When Hf1 Pt1 Rh1 in P6_3/mmc, #194 is calculated with vdW-DF-cx, the calculated Eg is 0.00 eV.
We ran r²SCAN on Co2 Ni1 Sn4 in R-3m, #166 and found that its minimum optical phonon frequency ω_min at the Γ point (imaginary modes negative) is 96.19 cm-1.
We ran GGA-PBEsol on Nb2PtAl3 in P63/mmc and found that its bulk modulus K is 179 GPa.
We ran PET-OMAD-S (machine-learned potential) on KCl3 in R-3m and found that its highest Γ-point phonon frequency of the simulation cell is 271.0 cm-1.
When Li2HgSiSe4 in I-4 is calculated with HSE06, the calculated smallest direct gap is 2.934 eV.
We ran r2SCAN+SOC on C2 Ta1 V1 in R-3m, #166 (constrained to the HfTaC2 lattice) and found that its electronic density of states near the Fermi level (within about 0.2 eV) is 0.497 states/eV per atom and its average band velocity magnitude at EF is 4.078 10⁵ m/s.
We ran optB86b-vdW on NbAs2 (niobium diarsenide) in C2/m, #12 (+1.5% (001) biaxial strain, out-of-plane dimension fixed) and found that its calculated Eg is 0.00 eV. When unstrained NbAs2 (C2/m) is measured, the band gap is 0 eV (a metal, no gap).
We ran LDA on Ir3 Mn1 in Pm-3m, #221 (remark: without LO-TO splitting) and found that its maximum zone-center phonon frequency (no LO-TO splitting) is 192 cm-1.
When Mg2 O3 Zn1 in Cc, #9 (+2.4% (001) biaxial strain, out-of-plane dimension fixed) is calculated with GGA-PBEsol, the total energy per atom referenced to zero strain is 12.29 meV atom⁻¹ and the mean in-plane stress (negative in compression) is 6.594 GPa.
We ran BEEF-vdW on Hf2 S4 Se1 Sn1 Te1 in Cm, #8 and found that its cell volume per atom is 27.4 Å³ per atom.
When Bi1 Ge1 Sb1 Se4 in R3m, #160 is calculated with rVV10 (remark: without LO-TO splitting), the maximum zone-center phonon frequency (no LO-TO splitting) is 193 cm-1.
When monoclinic yttrium oxide (under uniaxial strain of +0.75% in the [100] direction) is calculated with HSE06, the cell length a is 14.04 Å, the unit-cell edge length b is 3.470 Å, the c-axis length is 8.585 Å, the theoretical density is 5.469 g cm⁻³, the ⟨dNN⟩ is 2.230 Å and the shortest center-to-vertex distance in the Y coordination polyhedron is 2.191 Å. Measurements on Y2O3 (C2/m) find a = 13.892, b = 3.494, c = 8.614 Å (synchrotron powder XRD, on the paper's own axes). Measurements on unstrained Y2O3 (monoclinic, C2/m) find a density of 5.43 g/cm³.
We ran GGA-PBEsol on Cu1 Ir3 in Cmmm, #65 (under uniaxial strain of +1.2% in the [100] direction) and found that its minimum optical phonon frequency ω_min at the Γ point (imaginary modes negative) is 39.01 cm-1.
We ran rVV10 on Hf1 S8 Ti2 Zr1 in P3m1, #156 (under uniaxial strain of -1% in the [11-20] direction) and found that its cell volume per atom is 21.2 Å³ per atom.
When β-silicon carbide ((111) in-plane biaxial strain of +3%) is calculated with HSE06, the calculated Eg is 2.06 eV. Experimentally, unstrained SiC (3C, F-43m) has a band gap of 2.39 eV (298 K).
When Cu6 Sn1 W1 in P4/mmm, #123 (constrained to the WRh6Sn lattice) is calculated with HSE06, the electronic density of states near the Fermi level (within about 0.2 eV) is 0.345 states/eV per atom.
When Co1 Ir1 Si2 in Pmn2_1, #31 is calculated with GGA-PBEsol, the bulk modulus K is 222 GPa.
When S1 Sb8 Te11 in Pm, #6 is calculated with r2SCAN+D3(BJ), the average electron effective mass is 0.24 m_0.
When Br6 Cs1 In2 Rb1 in Cm, #8 is calculated with PET-OMat-S+D3(BJ) (machine-learned potential), the aggregate shear-wave velocity VS is 0.945 km s⁻¹ and the Debye temperature derived from elastic moduli is 90.81 K.
We ran GGA-PBEsol on F2 Li2 S1 Se1 Sr2 in P4mm, #99 and found that its cell volume per atom is 17.8 Å³ per atom.
When As1 P2 Ta3 in P-6m2, #187 is calculated with GGA-PBEsol, the electronic density of states near the Fermi level (within about 0.2 eV) is 0.155 states/eV per atom, the Voigt–Reuss–Hill shear modulus is 127.6 GPa, the Young's modulus (Voigt–Reuss–Hill average) is 317.3 GPa, the elastic constant C11 is 294.3 GPa, the elastic constant C12 is 118.9 GPa and the elastic constant C13 is 163.5 GPa.
When rhombohedral antimony ((10-10) in-plane biaxial strain of +3%) is calculated with GGA-PBEsol, the electronic density of states near the Fermi level (within about 0.2 eV) is 0.100 states/eV per atom, the total energy per atom referenced to zero strain is 11.40 meV atom⁻¹ and the mean in-plane stress (negative in compression) is 1.887 GPa.
We ran DD-r2SCANH on K2 La2 S1 Se3 in P3m1, #156 and found that its calculated Eg is 3.79 eV.
We ran AM05 on Rh1 V1 in Pm-3m, #221 and found that its electronic density of states near the Fermi level (within about 0.2 eV) is 1.595 states/eV per atom, its average band velocity magnitude at EF is 2.940 10⁵ m/s, its spin polarization P close to the Fermi level is 45.97 % and its largest on-site spin moment is 1.072 μB.
When TlPbI3 (thallium lead iodide) in R-3, #148 is calculated with HSE06, the cell volume per atom is 48.1 Å³ per atom. As measured, TlPbI3 (Cmcm) has a volume of 40.81 Å³/atom (diffraction).
We ran LDA on Al3 Co1 Ni2 in P4/mmm, #123 (remark: doubtful: it includes the strain energy of another functional's geometry) and found that its E_f is -0.69 eV/atom.
We ran r²SCAN on CsNaPH in P3m1 (at 2 GPa) and found that its minimum optical phonon frequency ω_min at the Γ point (imaginary modes negative) is 102.3 cm-1, its mean high-frequency relative permittivity is 4.325 and its n∞ (orientational average) is 2.080.
We ran HSE06 on Al1 Ca2 Na1 S4 in I-42m, #121 (remark: doubtful: it relaxed to a cell whose proportions differ from the given one's by over 8%) and found that its elastic constant C13 is 32.47 GPa, its elastic constant C33 is 24.45 GPa, its elastic constant C44 is 15.04 GPa, its νH is 0.376, its longitudinal sound velocity vl (polycrystalline) is 4.367 km s⁻¹ and its aggregate shear-wave velocity VS is 1.948 km s⁻¹.
When Cd2 Mg2 S3 Se1 in Pmm2, #25 is calculated with PET-OMat-S (machine-learned potential), the minimum optical phonon frequency ω_min at the Γ point (imaginary modes negative) is 44.97 cm-1.
We ran GFN1-xTB (tight binding) on In2Al3As3P2 in R3m (at 3 GPa) and found that its cell volume per atom is 22.3 Å³ per atom.
We ran r²SCAN on Hf2 O1 S5 Zn2 in P1, #1 and found that its total (electronic + ionic) dielectric constant is 25.4.
We ran PET-MAD-S 1.6 (machine-learned potential) on Bi2 Ga2 In1 P1 in P3m1, #156 and found that its bulk modulus K is 44 GPa.